[WC] cubic ZnFeMnW (F-43m, no. 216), with the lattice vectors of WMnFeAl: average DOS within approximately ±0.2 eV of the Fermi level = 0.878 states/eV per atom, average vF = 1.807 10⁵ m/s, spin polarization near the Fermi level = -80.98 %, maximum local spin moment = 0.655 Bohr magnetons
[r2SCAN meta-GGA] orthorhombic CuNa2SbS4 (Amm2, no. 38), biaxially strained by +3% in the (001) plane (remark: doubtful): average DOS within approximately ±0.2 eV of the Fermi level = 0.672 states/eV per atom, energy relative to the unstrained structure = 5.101 meV/atom
[DFT (PBEsol)] cubic AlIr2Ti (Fm-3m, no. 225): average DOS within approximately ±0.2 eV of the Fermi level = 1.217 states/eV per atom, average vF = 2.114 10⁵ m/s
[DFT-LDA] hexagonal BaGe5 (P6/mmm, no. 191) (remark: doubtful): average DOS within approximately ±0.2 eV of the Fermi level = 0.323 states/eV per atom
[SCAN+rVV10] tetragonal Ga4AlLi3La2 (P-4m2, no. 115): average DOS within approximately ±0.2 eV of the Fermi level = 0.569 states/eV per atom
[r²SCAN+SOC] cubic Co2Si (Fm-3m, no. 225): average DOS within approximately ±0.2 eV of the Fermi level = 1.255 states/eV per atom, maximum local spin moment = 0.499 Bohr magnetons, maximum absolute m_orb over all atomic sites = 0.036 Bohr magnetons
[TPSS] tetragonal SnNbBa2O6 (P4/mmm, no. 123): average DOS within approximately ±0.2 eV of the Fermi level = 0.409 states/eV per atom
[TASK] cubic NpH2 (Fm-3m, no. 225) (remark: not the ground state): average DOS within approximately ±0.2 eV of the Fermi level = 1.124 states/eV per atom, average vF = 1.746 10⁵ m/s, spin polarization near the Fermi level = 77.82 %, maximum local spin moment = 4.007 Bohr magnetons
[r2SCAN meta-GGA] trigonal Cd3Au4Nb2 (P-3m1, no. 164): average DOS within approximately ±0.2 eV of the Fermi level = 0.567 states/eV per atom, G_VRH = 31.07 GPa, polycrystalline Young's modulus (Hill) = 86.44 GPa, elastic stiffness coefficient c11 = 216.2 GPa, elastic stiffness coefficient c12 = 112.8 GPa, elastic stiffness coefficient c13 = 92.42 GPa
[r2SCAN meta-GGA] orthorhombic Co4HfSc3 (Pmmm, no. 47), biaxially strained by -0.75% in the (001) plane: average DOS within approximately ±0.2 eV of the Fermi level = 0.341 states/eV per atom, spin polarization near the Fermi level = 42.37 %, maximum local spin moment = 1.031 Bohr magnetons
[r2SCAN meta-GGA] tetragonal Cu5AgP (P4/mmm, no. 123), biaxially strained by +2.4% in the (100) plane: average DOS within approximately ±0.2 eV of the Fermi level = 0.334 states/eV per atom, energy relative to the unstrained structure = 6.360 meV/atom, half-trace of the in-plane stress tensor (compression negative) = 3.355 GPa
[mBEEF] rhombohedral Sn2Fe3 (R-3m, no. 166), biaxially strained by -1.5% in the (0001) plane: average DOS within approximately ±0.2 eV of the Fermi level = 0.414 states/eV per atom, spin polarization near the Fermi level = -2.94 %, maximum local spin moment = 2.329 Bohr magnetons; vs measured: unstrained Sn2Fe3 (R-3m): ordered moment = 2.1 μB (single crystal, for Fe, 5 K, saturation magnetization per Fe)
[MS-B86bl] tetragonal Ni2Ir3 (I4/mmm, no. 139): average DOS within approximately ±0.2 eV of the Fermi level = 1.118 states/eV per atom
[HSE06 hybrid DFT] SnTiSe2Te2 (P3m1), at 1.5 GPa: average DOS within approximately ±0.2 eV of the Fermi level = 0.159 states/eV per atom
[DFT (PBEsol)] tetragonal AlInIr6 (P4/mmm, no. 123): average DOS within approximately ±0.2 eV of the Fermi level = 1.025 states/eV per atom, G_VRH = 102.8 GPa, polycrystalline Young's modulus (Hill) = 275.9 GPa, elastic stiffness coefficient c11 = 366.6 GPa, elastic stiffness coefficient c12 = 254.1 GPa, elastic stiffness coefficient c13 = 251.6 GPa
[rVV10] Zr4FeNiAs2 (Pm): average DOS within approximately ±0.2 eV of the Fermi level = 0.832 states/eV per atom